Relaxed structures from a DFT study of W on Si's site in Si2CN4 (Aea2)

They can include metastable forms and reference structures, such as a clean host or a free molecule. Learned potentials proposed many of the starting structures, and made any amorphous part.

A periodic cell (C12N48Si23W, charge -2), relaxed in DD-RSH-CAM with forces of up to 0.34 eV/Å left:
84
Lattice="10.9346 0 0 5.4673 -6.963 -7.2743 5.4673 6.963 -7.2743" pbc="T T T"
C 16.389 0.045 -14.355
N 13.865 -1.157 -11.935
N 19.393 -1.107 -11.896
C 19.108 0.05 -11.889
C 13.674 0.016 -11.821
N 18.783 1.191 -11.796
N 13.489 1.182 -11.652
Si 7.657 -4.2 -9.746
Si 13.14 -4.098 -9.678
Si 15.908 -2.903 -9.675
Si 10.361 -2.803 -9.661
Si 11.484 2.844 -9.686
Si 16.933 2.777 -9.697
Si 8.726 4.109 -9.678
Si 14.241 4.189 -9.677
N 16.336 -1.249 -9.478
C 16.452 -0.062 -9.506
C 10.914 0.024 -9.461
N 16.569 1.131 -9.498
N 10.65 -1.14 -9.447
N 11.172 1.189 -9.429
N 17.042 -4.016 -9.106
N 11.63 -3.712 -8.923
N 8.859 -3.242 -8.925
N 14.366 -3.16 -8.937
N 7.511 3.134 -8.925
N 12.983 3.272 -8.933
N 15.726 3.736 -8.929
N 10.239 3.759 -8.922
Si 11.48 -4.087 -7.251
Si 7.689 2.762 -7.254
Si 13.189 2.909 -7.267
Si 10.406 4.175 -7.27
Si 15.974 4.212 -7.288
W 5.727 -4.951 -7.234
Si 8.656 -2.938 -7.229
Si 14.241 -2.74 -7.249
N 13.704 -1.094 -7.189
N 5.608 5.79 -7.19
N 11.15 -5.75 -7.057
C 13.626 0.087 -7.118
N 10.688 5.836 -7.071
N 8.291 -1.26 -7.026
C 8.157 -0.078 -7.047
N 8.03 1.117 -7.028
N 13.535 1.281 -7.015
N 15.203 -5.657 -6.769
N 12.966 -3.679 -6.491
N 10.234 -3.17 -6.503
N 15.709 -2.932 -6.496
N 6.188 3.171 -6.499
N 11.675 3.289 -6.514
N 8.914 3.74 -6.508
N 14.431 3.877 -6.534
N 7.58 -3.96 -6.446
Si 4.938 -2.764 -4.858
Si 11.493 2.871 -4.854
Si 14.242 4.218 -4.858
Si 7.688 -4.151 -4.802
Si 13.141 -4.119 -4.843
Si 10.405 -2.783 -4.837
Si 6.005 2.838 -4.823
Si 8.74 4.164 -4.845
C 10.957 0.041 -4.681
N 11.172 1.212 -4.699
N 10.74 -1.132 -4.637
N 5.663 1.207 -4.584
C 5.457 0.032 -4.516
N 5.251 -1.133 -4.392
N 6.167 -3.739 -4.073
N 11.635 -3.723 -4.072
N 3.445 -3.219 -4.061
N 8.911 -3.159 -4.063
N 7.511 3.23 -4.079
N 13.011 3.254 -4.134
N 4.786 3.803 -4.071
N 10.242 3.788 -4.108
N 2.699 1.137 -2.395
C 2.778 -0.045 -2.286
N 2.877 -1.229 -2.151
C 8.236 0.044 -2.204
N 7.961 1.2 -2.25
N 8.491 -1.122 -2.149
C 0.366 0.008 -0.041

A periodic cell (C12N48Si23W, charge -3, net moment 1 μB), relaxed in DD-RSH-CAM with forces of up to 0.14 eV/Å left:
84
Lattice="10.9346 0 0 5.4673 -6.963 -7.2743 5.4673 6.963 -7.2743" pbc="T T T"
C 16.381 -0.023 -14.31
C 10.955 -0.11 -14.216
N 13.654 -1.136 -11.992
C 13.566 0.057 -11.996
N 13.469 1.242 -11.962
N 19.329 -1.205 -11.87
C 19.125 -0.034 -11.876
N 18.913 1.141 -11.835
N 15.648 -3.002 -11.306
Si 13.13 -4.132 -9.668
Si 10.483 -2.807 -9.696
Si 11.48 2.842 -9.687
Si 14.177 4.135 -9.659
Si 8.779 4.152 -9.662
Si 7.833 -4.204 -9.592
Si 15.762 -2.592 -9.589
N 10.972 -1.188 -9.557
N 15.647 -0.859 -9.594
C 11.055 0 -9.551
Si 16.945 2.887 -9.643
C 16.165 0.197 -9.479
N 11.143 1.187 -9.513
N 16.685 1.266 -9.326
N 11.617 -3.827 -8.912
N 9.011 -3.083 -8.924
N 14.214 -3.093 -8.903
N 12.951 3.209 -8.866
N 7.506 3.283 -8.9
N 10.249 3.722 -8.865
N 15.686 3.793 -8.9
W 16.918 -4.215 -8.112
Si 8.777 -2.765 -7.258
Si 11.448 -4.17 -7.234
Si 14.145 -2.826 -7.208
Si 13.049 2.808 -7.163
Si 7.672 2.86 -7.248
Si 10.432 4.089 -7.166
Si 15.83 4.113 -7.211
N 8.63 -1.07 -7.064
C 8.326 0.075 -7.084
N 8.039 1.232 -7.068
N 13.398 1.155 -7.061
N 5.823 -5.948 -6.963
N 11.078 -5.803 -6.988
C 13.533 -0.028 -7.012
N 10.75 5.764 -7.044
N 13.658 -1.208 -6.925
N 16.053 5.7 -6.864
N 12.944 -3.83 -6.467
N 7.529 -3.592 -6.535
N 10.277 -3.184 -6.474
N 15.627 -3.187 -6.526
N 6.158 3.167 -6.5
N 14.353 3.671 -6.452
N 8.88 3.791 -6.475
N 11.619 3.21 -6.336
Si 7.636 -4.062 -4.935
Si 4.919 -2.858 -4.912
N 10.919 1.145 -4.861
Si 13.136 -4.172 -4.801
Si 10.398 -2.829 -4.804
Si 6.013 2.793 -4.834
Si 14.202 4.098 -4.8
Si 8.699 4.216 -4.818
C 10.834 -0.024 -4.686
N 5.221 -1.186 -4.608
C 5.465 -0.024 -4.643
N 5.716 1.146 -4.633
N 10.745 -1.209 -4.517
Si 11.394 2.751 -4.414
N 6.17 -3.716 -4.073
N 7.5 3.204 -4.067
N 4.802 3.744 -4.078
N 11.634 -3.767 -4.044
N 3.444 -3.243 -4.046
N 8.892 -3.212 -4.047
N 13.03 3.183 -3.995
N 11.245 2.201 -2.523
N 3.162 1.203 -2.361
C 3.079 0.021 -2.286
N 3.017 -1.173 -2.183
N 8.338 -1.18 -2.19
C 8.186 0.003 -2.206
N 8.016 1.182 -2.185

A periodic cell (C12N48Si23W, charge -4), relaxed in DD-RSH-CAM with forces of up to 0.13 eV/Å left:
84
Lattice="10.9346 0 0 5.4673 -6.963 -7.2743 5.4673 6.963 -7.2743" pbc="T T T"
C 16.373 -0.02 -14.312
C 10.997 -0.127 -14.223
N 13.635 -1.124 -12.011
C 13.562 0.07 -12.004
N 13.48 1.256 -11.959
N 19.304 -1.235 -11.857
C 19.109 -0.062 -11.871
N 18.906 1.117 -11.838
N 15.648 -2.976 -11.311
Si 13.138 -4.114 -9.665
Si 10.487 -2.82 -9.694
Si 11.483 2.839 -9.683
Si 14.18 4.142 -9.655
Si 8.776 4.161 -9.664
Si 15.79 -2.592 -9.564
N 10.994 -1.198 -9.578
N 15.591 -0.828 -9.606
C 11.068 -0.009 -9.562
Si 16.94 2.885 -9.632
Si 7.827 -4.215 -9.536
C 16.131 0.213 -9.479
N 11.147 1.179 -9.516
N 16.688 1.267 -9.308
N 11.618 -3.842 -8.91
N 9.033 -3.08 -8.912
N 14.18 -3.046 -8.904
N 12.957 3.207 -8.869
N 7.504 3.289 -8.899
N 10.246 3.715 -8.869
N 15.684 3.801 -8.891
W 16.908 -4.207 -8.166
Si 8.778 -2.746 -7.258
Si 11.443 -4.169 -7.231
Si 14.142 -2.829 -7.207
Si 13.038 2.804 -7.162
Si 7.67 2.875 -7.247
Si 10.434 4.085 -7.169
Si 15.822 4.126 -7.197
N 8.682 -1.04 -7.079
C 8.349 0.097 -7.09
N 13.391 1.146 -7.082
N 8.039 1.248 -7.066
N 10.749 5.767 -7.065
N 5.935 -5.996 -7.008
N 11.064 -5.8 -6.972
C 13.526 -0.035 -7.002
N 13.65 -1.213 -6.885
N 15.995 5.709 -6.844
N 12.942 -3.844 -6.464
N 7.535 -3.529 -6.502
N 10.282 -3.175 -6.468
N 15.614 -3.197 -6.516
N 6.158 3.175 -6.497
N 8.88 3.803 -6.474
N 11.614 3.209 -6.353
N 14.35 3.647 -6.446
Si 7.643 -4.044 -4.933
Si 4.916 -2.868 -4.911
N 10.888 1.143 -4.899
Si 13.136 -4.189 -4.799
Si 10.408 -2.829 -4.798
Si 6.014 2.794 -4.835
Si 14.181 4.058 -4.788
Si 8.703 4.229 -4.813
C 5.468 -0.029 -4.65
C 10.823 -0.024 -4.7
N 5.739 1.137 -4.659
N 5.21 -1.188 -4.602
N 10.757 -1.209 -4.51
Si 11.368 2.721 -4.328
N 6.171 -3.717 -4.066
N 7.498 3.21 -4.068
N 4.796 3.73 -4.074
N 11.636 -3.778 -4.037
N 3.443 -3.262 -4.041
N 8.904 -3.205 -4.038
N 13.027 3.135 -3.98
N 11.152 2.193 -2.556
N 3.254 1.198 -2.421
C 3.136 0.025 -2.32
N 3.02 -1.17 -2.191
N 8.331 -1.173 -2.189
C 8.186 0.012 -2.206
N 8.016 1.19 -2.188

A periodic cell (C12N48Si23W, charge -4, net moment 2 μB), relaxed in DD-RSH-CAM with forces of up to 0.18 eV/Å left:
84
Lattice="10.9346 0 0 5.4673 -6.963 -7.2743 5.4673 6.963 -7.2743" pbc="T T T"
C 16.408 -0.005 -14.347
C 20.982 -0.158 -13.575
C 19.781 -0.085 -12.489
N 19.314 1.086 -12.16
N 19.366 -1.218 -12.011
N 13.731 -1.146 -12.017
C 13.622 0.042 -11.97
N 13.514 1.225 -11.879
Si 13.167 -4.13 -9.693
Si 10.398 -2.881 -9.694
Si 15.827 -2.603 -9.729
N 15.656 -0.892 -9.703
Si 11.494 2.8 -9.698
Si 16.976 2.868 -9.675
Si 8.766 4.152 -9.695
N 10.821 -1.217 -9.551
C 10.98 -0.039 -9.558
C 16.16 0.171 -9.552
Si 14.241 4.131 -9.643
Si 7.559 -4.203 -9.47
N 11.159 1.145 -9.522
N 16.622 1.254 -9.35
N 17.183 -3.126 -9.009
N 11.666 -3.783 -8.928
N 8.961 -3.218 -8.878
N 14.377 -3.199 -8.948
N 7.533 3.22 -8.92
N 12.993 3.169 -8.908
N 10.265 3.713 -8.912
N 15.741 3.811 -8.882
W 5.981 -4.548 -7.421
Si 11.514 -4.146 -7.252
Si 14.227 -2.855 -7.256
Si 7.671 2.84 -7.267
Si 10.408 4.132 -7.258
Si 8.815 -2.791 -7.245
Si 13.084 2.739 -7.233
Si 15.808 4.119 -7.156
N 13.631 -1.263 -7.146
N 8.637 -1.094 -7.054
C 13.46 -0.093 -7.125
C 8.337 0.053 -7.077
N 13.246 1.078 -7.071
N 8.065 1.216 -7.052
N 10.764 5.778 -7.064
N 11.114 -5.791 -7.05
N 5.133 -6.016 -6.749
N 15.929 5.668 -6.701
N 13.014 -3.825 -6.52
N 10.339 -3.169 -6.474
N 15.7 -3.026 -6.489
N 6.181 3.181 -6.496
N 11.603 3.189 -6.47
N 14.354 3.507 -6.459
N 8.893 3.787 -6.52
N 7.611 -3.609 -6.435
Si 13.307 -4.346 -4.878
Si 8.706 4.19 -4.868
Si 7.718 -4.067 -4.849
Si 4.948 -2.82 -4.848
Si 10.514 -2.841 -4.802
Si 6.012 2.798 -4.835
Si 11.469 2.867 -4.763
Si 14.173 4.11 -4.819
N 5.798 1.133 -4.668
N 10.841 -1.179 -4.554
C 5.509 -0.02 -4.579
C 10.937 0.016 -4.578
N 11.011 1.207 -4.57
N 5.25 -1.174 -4.456
N 11.731 -3.837 -4.088
N 6.223 -3.712 -4.057
N 3.481 -3.27 -4.055
N 7.515 3.216 -4.085
N 4.771 3.668 -4.064
N 10.204 3.867 -4.117
N 8.994 -3.207 -4.025
N 12.957 3.15 -4.02
N 3.108 1.149 -2.589
C 3.065 -0.013 -2.408
N 2.976 -1.21 -2.157
N 8.357 -1.192 -2.175
C 8.2 -0.01 -2.222
N 8.019 1.167 -2.249

A periodic cell (C12N48Si23W, charge -1, net moment 3 μB), relaxed in DD-RSH-CAM with forces of up to 0.14 eV/Å left:
84
Lattice="10.9346 0 0 5.4673 -6.963 -7.2743 5.4673 6.963 -7.2743" pbc="T T T"
C 16.405 0.031 -14.349
N 19.366 -1.168 -11.955
N 13.869 -1.106 -11.87
C 19.152 0.005 -11.928
C 13.647 0.068 -11.923
N 13.418 1.236 -11.936
N 18.931 1.175 -11.855
Si 7.724 -4.111 -9.718
Si 13.173 -4.129 -9.683
Si 10.446 -2.797 -9.702
Si 15.907 -2.815 -9.69
Si 16.948 2.809 -9.685
Si 11.464 2.856 -9.684
Si 14.223 4.154 -9.656
Si 8.713 4.155 -9.647
N 10.797 -1.15 -9.533
C 10.963 0.029 -9.527
C 16.413 -0.001 -9.477
N 11.129 1.21 -9.486
N 16.632 1.171 -9.481
N 16.191 -1.167 -9.431
N 17.156 -3.76 -9.083
N 11.672 -3.733 -8.925
N 8.96 -3.187 -8.942
N 14.408 -3.217 -8.911
N 7.497 3.201 -8.9
N 12.963 3.228 -8.918
N 15.712 3.711 -8.91
N 10.229 3.782 -8.908
N 15.588 -6.15 -7.321
W 5.812 -4.513 -7.256
Si 11.485 -4.115 -7.255
Si 8.778 -2.794 -7.268
Si 13.109 2.819 -7.259
Si 14.187 -2.792 -7.244
Si 7.701 2.812 -7.239
Si 15.896 4 -7.232
Si 10.399 4.179 -7.248
N 11.112 -5.755 -7.059
N 13.688 -1.18 -7.122
N 8.568 -1.117 -7.149
C 8.356 0.045 -7.1
C 13.551 -0.002 -7.11
N 13.394 1.177 -7.061
N 10.759 5.816 -7.051
C 15.936 6.662 -7.108
N 8.172 1.221 -7.012
N 5.417 5.554 -6.852
N 12.984 -3.778 -6.491
N 7.579 -3.63 -6.473
N 10.29 -3.155 -6.495
N 6.174 3.035 -6.491
N 11.623 3.233 -6.495
N 14.375 3.69 -6.507
N 8.882 3.837 -6.502
N 15.627 -3.047 -6.409
Si 7.679 -4.044 -4.861
Si 14.244 4.146 -4.865
Si 13.15 -4.14 -4.82
Si 4.909 -2.753 -4.782
Si 10.422 -2.79 -4.822
Si 6.041 2.806 -4.805
Si 11.481 2.857 -4.82
Si 8.741 4.218 -4.832
N 10.767 -1.145 -4.592
C 10.949 0.034 -4.617
N 11.13 1.212 -4.6
C 5.464 0.03 -4.474
N 5.724 1.192 -4.464
N 5.198 -1.127 -4.418
N 6.168 -3.701 -4.064
N 11.645 -3.746 -4.068
N 13.027 3.199 -4.124
N 7.531 3.256 -4.067
N 4.807 3.773 -4.092
N 10.251 3.83 -4.1
N 3.419 -3.2 -4.023
N 8.931 -3.174 -4.042
N 7.995 1.175 -2.265
C 2.739 0.013 -2.176
C 8.227 0.01 -2.214
N 2.587 1.196 -2.166
N 2.881 -1.172 -2.13
N 8.447 -1.162 -2.137

A periodic cell (C12N48Si23W, net moment 2 μB), relaxed in HSE06 with forces of up to 0.35 eV/Å left:
84
Lattice="10.9346 0 0 5.4673 -6.963 -7.2743 5.4673 6.963 -7.2743" pbc="T T T"
C 16.391 0.02 -14.339
C 10.745 -0.264 -14.245
N 13.851 -1.151 -11.866
N 19.349 -1.173 -11.928
C 13.659 0.034 -11.877
C 19.153 0.011 -11.914
N 18.955 1.191 -11.854
N 13.459 1.215 -11.836
Si 7.742 -4.137 -9.759
Si 13.18 -4.15 -9.699
Si 10.455 -2.799 -9.721
Si 15.899 -2.804 -9.733
Si 11.462 2.845 -9.717
Si 16.953 2.795 -9.711
Si 14.229 4.148 -9.686
Si 8.706 4.15 -9.664
N 10.796 -1.162 -9.495
C 10.95 0.026 -9.507
C 16.403 -0.007 -9.474
N 11.102 1.215 -9.471
N 16.616 1.168 -9.476
N 16.184 -1.181 -9.415
N 17.166 -3.744 -9.094
N 11.677 -3.75 -8.952
N 8.952 -3.193 -8.978
N 12.97 3.218 -8.964
N 10.239 3.798 -8.953
N 14.426 -3.234 -8.917
N 7.511 3.158 -8.929
N 15.723 3.711 -8.942
W 5.811 -4.304 -7.261
Si 11.488 -4.133 -7.281
Si 8.779 -2.839 -7.3
Si 14.131 -2.739 -7.281
Si 7.705 2.76 -7.266
Si 13.114 2.846 -7.293
Si 15.912 3.972 -7.264
Si 10.39 4.169 -7.281
N 13.563 -1.166 -7.19
N 8.394 -1.213 -7.062
C 8.294 -0.022 -7.074
C 13.52 0.029 -7.138
N 16.008 -6.041 -6.997
N 11.096 -5.757 -7.047
N 8.206 1.173 -7.035
N 13.456 1.218 -7.045
N 10.75 5.799 -7.033
N 5.503 5.529 -6.9
N 7.603 -3.805 -6.527
N 12.995 -3.786 -6.521
N 10.291 -3.155 -6.529
N 6.167 2.981 -6.517
N 11.617 3.216 -6.534
N 14.375 3.746 -6.548
N 8.872 3.811 -6.536
N 15.619 -2.931 -6.444
Si 10.419 -2.795 -4.852
Si 11.49 2.842 -4.86
Si 8.745 4.185 -4.864
Si 14.244 4.156 -4.888
Si 7.687 -4.103 -4.849
Si 13.141 -4.139 -4.846
Si 4.894 -2.726 -4.766
Si 6.043 2.797 -4.816
N 10.781 -1.162 -4.595
C 10.951 0.025 -4.62
N 11.121 1.213 -4.593
C 5.47 0.032 -4.407
N 5.703 1.203 -4.401
N 5.234 -1.139 -4.338
N 13.037 3.177 -4.158
N 11.63 -3.771 -4.099
N 6.148 -3.736 -4.123
N 3.397 -3.178 -4.054
N 8.908 -3.151 -4.088
N 7.552 3.21 -4.092
N 4.82 3.801 -4.126
N 10.266 3.824 -4.133
C 2.721 -0.001 -2.174
C 8.257 -0.001 -2.181
N 2.588 1.192 -2.168
N 8.052 1.178 -2.202
N 2.839 -1.192 -2.119
N 8.468 -1.179 -2.109

A periodic cell (C12N48Si23W, charge -1, net moment 3 μB), relaxed in HSE06 with forces of up to 0.12 eV/Å left:
84
Lattice="10.9346 0 0 5.4673 -6.963 -7.2743 5.4673 6.963 -7.2743" pbc="T T T"
C 16.409 0.032 -14.33
N 19.331 -1.183 -11.93
C 19.146 0.002 -11.903
C 13.65 0.067 -11.894
N 13.436 1.245 -11.906
N 13.859 -1.116 -11.832
N 18.953 1.184 -11.822
Si 7.718 -4.124 -9.723
Si 13.172 -4.127 -9.699
Si 10.445 -2.796 -9.717
Si 15.906 -2.817 -9.7
Si 16.951 2.81 -9.696
Si 11.466 2.857 -9.704
Si 8.719 4.153 -9.662
Si 14.221 4.153 -9.676
N 10.819 -1.158 -9.512
C 10.957 0.031 -9.51
C 16.41 -0.002 -9.45
N 11.095 1.222 -9.465
N 16.603 1.181 -9.45
N 16.211 -1.179 -9.399
N 17.14 -3.787 -9.087
N 8.946 -3.171 -8.967
N 11.665 -3.745 -8.945
N 14.399 -3.199 -8.931
N 7.514 3.176 -8.92
N 12.974 3.207 -8.941
N 15.724 3.741 -8.932
N 10.243 3.801 -8.928
N 15.58 -6.141 -7.278
W 5.78 -4.525 -7.26
Si 11.49 -4.114 -7.269
Si 8.769 -2.802 -7.286
Si 14.193 -2.791 -7.257
Si 7.706 2.808 -7.25
Si 13.112 2.822 -7.273
Si 10.4 4.18 -7.26
Si 15.908 4.017 -7.246
N 13.644 -1.194 -7.111
N 8.529 -1.132 -7.13
C 8.359 0.046 -7.079
C 13.546 -0.004 -7.095
C 15.966 6.67 -7.073
N 11.088 -5.743 -7.04
N 8.221 1.235 -6.982
N 13.427 1.187 -7.035
N 10.794 5.806 -7.023
N 5.483 5.563 -6.835
N 13 -3.798 -6.508
N 7.565 -3.67 -6.516
N 10.297 -3.136 -6.521
N 6.163 3.007 -6.518
N 11.614 3.212 -6.513
N 14.37 3.727 -6.533
N 8.872 3.86 -6.522
N 15.662 -3 -6.442
Si 7.668 -4.052 -4.888
Si 14.239 4.143 -4.875
Si 13.149 -4.141 -4.831
Si 10.419 -2.792 -4.841
Si 4.911 -2.744 -4.797
Si 6.043 2.808 -4.821
Si 11.481 2.853 -4.831
Si 8.745 4.222 -4.845
N 10.792 -1.159 -4.569
C 10.944 0.031 -4.599
N 11.096 1.221 -4.579
N 5.219 -1.133 -4.374
C 5.461 0.036 -4.437
N 5.698 1.21 -4.427
N 11.632 -3.767 -4.089
N 6.161 -3.711 -4.09
N 8.914 -3.156 -4.073
N 7.544 3.238 -4.092
N 13.035 3.169 -4.138
N 4.816 3.794 -4.117
N 10.264 3.849 -4.119
N 3.409 -3.178 -4.05
N 8.006 1.182 -2.263
C 2.737 0.007 -2.157
C 8.22 0.006 -2.206
N 2.86 -1.186 -2.118
N 8.424 -1.174 -2.114
N 2.603 1.199 -2.133

A periodic cell (C12N48Si23W, net moment 2 μB), relaxed in DD-RSH-CAM with forces of up to 0.18 eV/Å left:
84
Lattice="10.9346 0 0 5.4673 -6.963 -7.2743 5.4673 6.963 -7.2743" pbc="T T T"
C 16.393 0.018 -14.355
N 19.38 -1.163 -11.957
N 13.872 -1.141 -11.892
C 13.66 0.034 -11.899
C 19.157 0.009 -11.942
N 13.441 1.206 -11.864
N 18.935 1.178 -11.888
Si 7.741 -4.126 -9.747
Si 13.181 -4.149 -9.684
Si 10.454 -2.8 -9.71
Si 15.893 -2.8 -9.724
Si 11.457 2.844 -9.701
Si 16.949 2.798 -9.703
Si 14.224 4.148 -9.672
Si 8.703 4.152 -9.652
N 10.773 -1.155 -9.511
N 16.155 -1.166 -9.451
C 10.952 0.023 -9.519
C 16.403 -0.003 -9.5
N 11.13 1.201 -9.487
N 16.646 1.159 -9.502
N 17.174 -3.712 -9.076
N 8.961 -3.207 -8.957
N 11.683 -3.735 -8.934
N 14.431 -3.244 -8.9
N 7.494 3.186 -8.908
N 12.955 3.24 -8.943
N 15.705 3.683 -8.924
N 10.223 3.775 -8.93
Si 11.486 -4.135 -7.269
Si 8.783 -2.833 -7.285
Si 14.131 -2.748 -7.267
Si 7.705 2.767 -7.256
Si 13.11 2.846 -7.281
Si 15.905 3.955 -7.254
Si 10.391 4.168 -7.268
W 5.824 -4.292 -7.246
N 13.616 -1.157 -7.19
N 11.123 -5.77 -7.066
N 8.434 -1.197 -7.083
C 8.293 -0.018 -7.093
C 13.528 0.028 -7.145
N 8.165 1.166 -7.061
N 13.423 1.209 -7.066
N 10.725 5.808 -7.056
N 16.062 -6.052 -7.022
C 5.286 6.69 -6.997
N 5.462 5.522 -6.928
N 7.594 -3.762 -6.497
N 12.979 -3.765 -6.498
N 10.282 -3.176 -6.507
N 6.178 3.002 -6.498
N 11.626 3.238 -6.509
N 14.383 3.715 -6.521
N 8.885 3.785 -6.514
N 15.602 -2.968 -6.417
Si 8.742 4.184 -4.852
Si 14.245 4.154 -4.871
Si 7.688 -4.101 -4.833
Si 13.142 -4.141 -4.833
Si 10.421 -2.793 -4.839
Si 4.897 -2.736 -4.752
Si 6.045 2.793 -4.804
Si 11.486 2.844 -4.844
N 10.755 -1.149 -4.62
C 10.951 0.027 -4.64
N 11.147 1.203 -4.617
N 5.208 -1.131 -4.385
C 5.468 0.029 -4.444
N 5.725 1.187 -4.438
N 6.161 -3.72 -4.097
N 11.641 -3.748 -4.081
N 8.919 -3.171 -4.067
N 7.542 3.226 -4.072
N 13.022 3.206 -4.135
N 4.811 3.772 -4.105
N 10.251 3.804 -4.115
N 3.407 -3.197 -4.034
C 2.716 0.005 -2.192
C 8.261 0.002 -2.194
N 2.55 1.188 -2.186
N 8.036 1.17 -2.214
N 2.868 -1.177 -2.144
N 8.492 -1.167 -2.132

A periodic cell (C12N48Si23W, charge -1, net moment 1 μB), relaxed in DD-RSH-CAM with forces of up to 0.16 eV/Å left:
84
Lattice="10.9346 0 0 5.4673 -6.963 -7.2743 5.4673 6.963 -7.2743" pbc="T T T"
C 16.407 0.024 -14.352
N 19.359 -1.16 -11.95
N 13.908 -1.111 -11.857
C 19.157 0.015 -11.94
C 13.651 0.057 -11.915
N 13.396 1.221 -11.927
N 18.95 1.188 -11.884
Si 7.785 -4.173 -9.761
Si 13.173 -4.142 -9.68
Si 10.456 -2.792 -9.711
Si 16.929 2.745 -9.683
Si 11.447 2.861 -9.695
Si 14.211 4.139 -9.677
Si 15.946 -2.907 -9.642
Si 8.675 4.133 -9.614
N 10.793 -1.146 -9.532
C 10.961 0.032 -9.531
N 16.619 1.1 -9.488
N 11.129 1.212 -9.494
N 16.263 -1.254 -9.366
C 16.44 -0.081 -9.449
N 17.209 -3.89 -9.118
N 8.968 -3.194 -8.963
N 11.674 -3.732 -8.926
N 14.413 -3.251 -8.889
N 7.477 3.146 -8.887
N 12.939 3.249 -8.926
N 15.689 3.66 -8.927
N 10.206 3.767 -8.903
Si 11.484 -4.121 -7.258
Si 8.784 -2.795 -7.297
Si 14.124 -2.721 -7.258
N 13.52 -1.145 -7.281
Si 13.102 2.855 -7.265
Si 15.893 4.017 -7.263
N 15.884 -6.024 -7.206
W 5.76 -4.238 -7.208
N 8.555 -1.124 -7.158
C 13.484 0.039 -7.18
Si 7.689 2.798 -7.22
Si 10.384 4.174 -7.245
N 11.136 -5.764 -7.062
C 8.341 0.037 -7.084
N 13.426 1.22 -7.052
N 10.746 5.812 -7.055
C 16.097 6.744 -7.1
N 8.151 1.209 -6.968
N 5.422 5.58 -6.943
N 12.97 -3.747 -6.481
N 7.569 -3.635 -6.507
N 10.276 -3.173 -6.504
N 6.161 3.059 -6.493
N 11.615 3.238 -6.493
N 14.371 3.739 -6.527
N 8.876 3.822 -6.49
N 15.548 -2.861 -6.358
Si 7.633 -4.075 -4.884
Si 14.241 4.159 -4.876
Si 13.129 -4.133 -4.817
Si 10.4 -2.814 -4.827
Si 6.041 2.824 -4.809
Si 11.487 2.84 -4.821
Si 8.757 4.208 -4.815
Si 4.852 -2.69 -4.711
N 10.758 -1.17 -4.596
C 10.956 0.008 -4.63
N 11.157 1.184 -4.627
N 5.723 1.207 -4.479
C 5.438 0.058 -4.403
N 5.152 -1.091 -4.263
N 11.614 -3.786 -4.067
N 6.133 -3.676 -4.079
N 8.895 -3.188 -4.066
N 13.041 3.188 -4.149
N 7.533 3.251 -4.063
N 4.807 3.789 -4.103
N 10.253 3.785 -4.073
N 3.371 -3.189 -3.993
N 2.781 1.163 -2.301
C 2.801 -0.023 -2.203
C 8.246 -0.001 -2.211
N 7.996 1.162 -2.25
N 2.824 -1.211 -2.06
N 8.488 -1.169 -2.141
